DFT results

With MACE-MPA-0 (machine-learned potential), we obtain for Li5LaSi4 (P4/m) a largest normal-mode wavenumber at the simulation cell's Brillouin-zone center of 420.0 cm-1.
Calculations on CsRbNi2Cl6 (P-6m2) with r2SCAN+rVV10 yield an atomic volume of 24.9 Å^3/atom.
With LDA, we obtain for a freestanding sheet of BiSbSeTe2 (R3m) (2 layers) a theoretical smallest direct gap of 0.457 eV.
With PBEsol, we obtain for the (111) surface of Ni (Fm-3m) (10.0 Å film) a theoretical electronic band gap of 0.00 eV. As measured, bulk Ni (Fm-3m) has a band gap of 0 eV (a metal, no gap).